FeO₈P₂Tl in C2/m, monoclinic was studied in r2SCAN+U, where its magnetic moment equals 0.00 μB per atom.
Within r2SCAN meta-GGA, Al₂ScY₆ in C2/m, monoclinic is found to have a magnetic moment of 0.00 μB per atom.
Within r2SCAN meta-GGA, CoNi₇ in Fm-3m, cubic is found to have a magnetic moment of 0.86 μB per atom.
Hf2Cr3Si4 in P21/c was studied in r2SCAN meta-GGA, where its magnetic moment equals 0.00 μB per atom.
Within r2SCAN meta-GGA, Fe₂Pt₃W in P4/mmm, tetragonal is found to have a magnetic moment of 0.00 μB per atom.
NiPd5Au6 in Immm was studied in r2SCAN meta-GGA, where its magnetic moment equals 0.00 μB per atom.
Cr₅Ni₅Rh₂ in C2/m, monoclinic was studied in r2SCAN meta-GGA, where its magnetic moment equals 0.00 μB per atom.
Within r2SCAN meta-GGA, AlCuNi₆ in P4/mmm, tetragonal is found to have a magnetic moment of 0.36 μB per atom.
PSc₆Sn₂ in P-62m, hexagonal was studied in r2SCAN meta-GGA, where its magnetic moment equals 0.46 μB per atom.
ZrTi4Rh in C2/m was studied in r2SCAN meta-GGA, where its magnetic moment equals 0.00 μB per atom.
Within r2SCAN+U, N₆O₂₄Ti₁₇ in C2, monoclinic is found to have a magnetic moment of 0.00 μB per atom.
Within r2SCAN meta-GGA, Heusler Ni2MnSn in Fm-3m is found to have a magnetic moment of 1.11 μB per atom. When Ni2MnSn (Fm-3m) is measured, the saturation moment per atom is 1 μB (L2_1 Heusler, 3 K, SQUID M(H) extrapolated from 7 T).
Within r2SCAN meta-GGA, La₅Sn₄ in Pnma, orthorhombic is found to have a magnetic moment of 0.09 μB per atom.
Within r2SCAN meta-GGA, MoNi₃Ti₄ in Pmmm, orthorhombic is found to have a magnetic moment of 0.00 μB per atom.
Within r2SCAN meta-GGA, Au₆MnPt in C2/m, monoclinic is found to have a magnetic moment of 0.56 μB per atom.
Within r2SCAN+U+rVV10, Cl₆KMgNi in C2, monoclinic is found to have a magnetic moment of 0.00 μB per atom.